First-principles data

Formula, Symmetry, Functional, Remark, Result, measured
cesium metavanadate, "Pbcm, #57", AM05, it relaxed far from the starting structure, mean atomic volume 22.7 Å³ per atom, volume = 19.11 Å³/atom (diffraction)
TbPO4, I41/amd, BEEF-vdW, -, incompressibility 130 GPa, -
wolframite-type magnesium tungstate, -, rev-vdW-DF2, without LO-TO splitting, maximum zone-center phonon frequency (no LO-TO splitting) 896 cm^-1, "highest zone-centre phonon = 916.8 cm⁻¹ (wolframite, 298 K, highest Raman-active mode, Ag; infrared modes not listed, Raman spectroscopy)"
HoAu2, I4/mmm, HSE06+D3, -, mean atomic volume 19.4 Å³ per atom, volume = 20.15 Å³/atom (diffraction)
TaCl4, C2/m, r2SCAN+rVV10, -, calculated direct gap Eg^dir 1.41 eV, -
Sr3Cu2Sc2O5S2, "I4/mmm, #139", DFT (LDA), -, unit-cell edge length a 4.003 Å; c lattice constant 25.224 Å, "a = 4.07, c = 26.02 Å (powder X-ray diffraction)"
orthorhombic lanthanum indate, "Pnma, #62", DFT-HSE06, -, formation enthalpy -2.61 eV atom⁻¹, -
Bi2CdS4, "C2/m, #12", revPBE+D3, -, mean atomic volume 23.4 Å³ per atom, -
Na2WO4, Fd-3m, PBE0, -, unit-cell edge length a 9.143 Å, "a = 9.13 Å (298 K, time-of-flight neutron powder diffraction)"
CdI2-type magnesium iodide, -, vdW-DF-cx, -, unit-cell edge length a 4.149 Å; c lattice constant 6.859 Å, "a = 4.14, c = 6.9 Å (CdI2 type)"
zinc-blende copper(I) chloride, "F-43m, #216", DFT-HSE06, -, ε∞ 3.67, electronic permittivity = 3.57 (zincblende)
barium hydride, "Pnma, #62", DFT-r2SCAN, -, formation enthalpy -0.64 eV atom⁻¹, formation enthalpy = -40.9 kcal/mol (298 K)